| compound | space group | functional | result | experiment |
|---|---|---|---|---|
| Ba2CuWO6 | I4/mmm | r²SCAN | volume per atom 13.5 A^3/atom | Ba2CuWO6 (I4/m): volume 13.37 Å³/atom (diffraction) |
| calcium diazenide | C2/c | r²SCAN | net magnetic moment μ 0.00 Bohr magnetons per atom | - |
| SrCo2Sb2 | I4/mmm | r²SCAN | unsigned on-site spin magnetic moment (Co, w/ SOC) 1.05 μB; net spin moment with SOC 1.97 μB per formula unit | - |
| Ta2MnCoIr2Zn2 | P-4m2 | r²SCAN | bulk modulus B 205 GPa | - |